DFT results

* rutile HfO$_{2}$, +3% isotropic strain within the (001) plane: DFT (LDA) (remark: without LO-TO splitting) ω$_{max}$(Γ) 760 cm⁻¹; vs experimental value: unstrained HfO2 (monoclinic, P21/c): highest zone-centre phonon = 774 cm⁻¹ (highest Raman-active mode, Raman spectroscopy)
* C, sheet, +0.8% biaxial strain in its plane: PET-OMat-S (machine-learned potential) (remark: without LO-TO splitting) ω$_{max}$(Γ) 1507 cm⁻¹
* orthorhombic calcium zinc oxide Ca$_{2}$ZnO$_{3}$ (#71): rigid-ion Morse (force field) (remark: without LO-TO splitting) ω$_{max}$(Γ) 556 cm⁻¹
* orthorhombic ordered ScTa$_{0.5}$Nb$_{0.5}$O$_{4}$ (#30): MACE-MPA-0 (machine-learned potential) (remark: without LO-TO splitting) ω$_{max}$(Γ) 813 cm⁻¹
* Zr2CN (P4/mmm), +3% uniaxial strain along [001], other dimensions held: DFT (PBEsol) (remark: without LO-TO splitting) ω$_{max}$(Γ) 518 cm⁻¹
* Nb2CN (P-3m1), +2% biaxial strain in the (0001) plane: PET-OMat-S (machine-learned potential) (remark: without LO-TO splitting) ω$_{max}$(Γ) 672 cm⁻¹
* hexagonal ordered In$_{0.5}$Ga$_{0.5}$S$_{0.5}$Se$_{0.5}$ (#187), under uniaxial strain of -1% in the [0001] direction: PBE+D3(BJ) (remark: without LO-TO splitting) ω$_{max}$(Γ) 317 cm⁻¹
* cubic perovskite PbHfO$_{3}$: DFT (PBE) (remark: without LO-TO splitting) ω$_{max}$(Γ) 549 cm⁻¹
* cubic praseodymium zinc titanium oxide Pr$_{2}$ZnTiO$_{6}$ (#225): PET-OMat-S (machine-learned potential) (remark: without LO-TO splitting) ω$_{max}$(Γ) 805 cm⁻¹
* monoclinic BiSbSeTe$_{2}$ (#6): PET-OMAD-S+D3(BJ) (machine-learned potential) (remark: without LO-TO splitting) ω$_{max}$(Γ) 166 cm⁻¹
* tetragonal GeSi$_{5}$ (#119), pressure: 1 GPa: DFT (PBEsol) (remark: without LO-TO splitting) ω$_{max}$(Γ) 501 cm⁻¹
* trigonal Te (#152): PBE+D3 (remark: without LO-TO splitting) ω$_{max}$(Γ) 127 cm⁻¹; vs experimental value: highest zone-centre phonon = 141 cm⁻¹ (Raman at room temperature)